Computed values

| formula | space group | system | lab value | functional | remark | result |
|---|---|---|---|---|---|---|
| Fe2CuPdTe8 | C2/m | - | - | GGA-PBEsol | - | density 7.909 g/cm3; average nearest-neighbor distance 2.539 angstrom; unit-cell edge length a 10.55 angstrom; lattice parameter b 7.656 angstrom; lattice constant c 8.518 angstrom; β angle of the conventional unit cell 127.4 ° |
| CoFe2Si | Fm-3m | - | - | OFR2 | - | volume 10.6 A^3/atom |
| ZrNi4S4 | I-42m | - | - | r²SCAN | - | formation energy per atom -0.57 eV per atom |
| Sr2CuMnO3Se | P4/nmm | - | - | GGA-PBEsol | - | magnetic moment per atom 0.50 μ_B/atom |
| TiPt8 | I4/mmm | +0.5% uniaxial strain along [001] | unstrained TiPt8 (I4/mmm): volume = 14.96 Å³/atom (diffraction) | PET-OMat-S (machine-learned potential) | - | volume 15.5 A^3/atom |
| K3GaP2 | C2/c | - | - | r²SCAN | - | me* 0.35 m_0 |
| Hf2NbGa | Cmcm | - | - | r²SCAN | - | volume 18.9 A^3/atom |
| α-Mg2C3 | - | - | - | r2SCAN+rVV10 | - | absorption edge at α = 10 μm⁻¹ 3.264 eV; reflectance (589 nm) 20.74 %; optical constant n at 589 nm 2.673; Im(ñ) at 589 nm 0.000; optical constant n at 193 nm 1.223; Im(ñ) at 193 nm 0.884 |
| BaZnHgGa2 | Imm2 | - | - | HSE | - | elastic-constant Debye temperature TD 223.9 K |
| Ti6Co4Si3Ge3 | Amm2 | in the unit cell of Hf6Co4Si3Ge3 | - | HSE | - | density of electronic states g(E) within roughly 0.4 eV on either side of the Fermi level 0.573 states/eV per atom |
| In2GaP2As | Immm | external pressure of 10 GPa | - | GGA-PBEsol | - | volume 17.9 A^3/atom |
| Sc2TaNbO8 | Pnc2 | external pressure of 8 GPa | - | HSE | - | calculated band gap 4.56 eV |
| C10H9N3 | P-1 | at 1.5 GPa | - | r2SCAN+rVV10 | - | calculated band gap 2.72 eV |
| ZrSnO4 | Pmm2 | - | - | HSE | - | calculated band gap 3.92 eV |
| BaV4O9 | Pmmn | - | - | CHGNet 0.3.0 (machine-learned potential) | without LO-TO splitting | highest optical phonon frequency at Γ 791 cm^-1 |
| cubic PdSe2 | - | - | - | LDA (VWN) | - | density of electronic states g(E) within roughly 0.4 eV on either side of the Fermi level 0.551 states/eV per atom |
| Ta2Re2STe7 | P3m1 | - | - | TASK | - | magnetic moment per atom 0.00 μ_B/atom |
| Mg2AgAu3Zn10 | Cm | - | - | r²SCAN | - | density of electronic states g(E) within roughly 0.4 eV on either side of the Fermi level 0.260 states/eV per atom |
| Na2Nb2Se3O | P3m1 | - | - | HSE | - | calculated band gap 1.05 eV |
| RuCo6 | C2/m | - | - | r²SCAN | - | magnetic moment per atom 1.75 μ_B/atom |
| Ga3BP2Sb2 | Cm | - | - | HSE | doubtful | calculated Eg (direct) 0.356 eV |
| Na2AgPS4 | I-4 | - | - | r²SCAN | - | harmonic average of the effective mass of holes over crystal directions 0.965 m_0 |
| VSn | I4/mmm | - | - | r²SCAN | - | unit-cell edge length a 3.198 angstrom; lattice constant c 14.91 angstrom; density 7.393 g/cm3; average nearest-neighbor distance 2.689 angstrom |
| InGa3Al4Sb8 | R3m | - | - | r²SCAN | - | calculated Eg (direct) 0.477 eV |